DFT results

formula & symmetry & case & method & remark & average volume per atom [Å³/atom] & measured \\
\hline
ordered Mg0.25Cd0.75Te & P-4m2, tetragonal & - & DFT (r2SCAN) & - & 34.9 & - \\
Cr2HfVN4 & R3m & - & SevenNet-l3i5 (machine-learned potential) & - & 9.4 & - \\
ZrIrCuAl & F-43m, cubic & - & PET-OMat-S (machine-learned potential) & - & 15.8 & - \\
Zr2Zn3Al3 & Pmmm & -1.5% biaxial strain in the (100) plane & GAM & - & 16.4 & - \\
Na2LuScTe4 & P2/m, monoclinic & - & mBEEF & - & 29.8 & - \\
Zr2ZnAl & P4/mmm, tetragonal & - & DFT-LDA & - & 17.7 & - \\
La3Ni2Sn7 & Cmmm & -2.4% uniaxial strain along [010] & DFT (PBEsol) & - & 23.7 & - \\
TaS2 & P-6m2 & - & rev-vdW-DF2 & - & 19.2 & TaS2 (Fmm2): volume = 35.06 Å³/atom (diffraction) \\
TiCo6Ge6 & P6/mmm, hexagonal & under uniaxial strain of -2.25% in the [0001] direction & DFT (PBEsol) & - & 12.4 & - \\
WOBr4 & I4, tetragonal & (001)-plane biaxial strain: -0.75% & DFT-LDA & doubtful & 23.2 & - \\
ordered Pd4Te0.5Se0.5 & C2, monoclinic & - & DFT (r2SCAN) & - & 16.1 & - \\
MoCu3S4 & P-43m, cubic & - & PET-OMat-S (machine-learned potential) & - & 19.8 & - \\
L21 MnNi2Sb & - & under uniaxial strain of -1% in the [001] direction & PET-OMat-S (machine-learned potential) & - & 13.9 & unstrained MnNi2Sb (Fm-3m): volume = 13.50 Å³/atom (diffraction) \\
YHf2NbO8 & I-4m2, tetragonal & - & hybrid DFT (HSE06) & - & 13.4 & - \\
YBr3 & P6_3/m, hexagonal & - & DFT (r2SCAN) & doubtful: it relaxed to a cell whose proportions differ from the given one's by over 8% & 34.2 & - \\
Mo3Co3Cu & R3m, rhombohedral & under an applied pressure of 12 GPa & EAM (force field) & - & 12.8 & - \\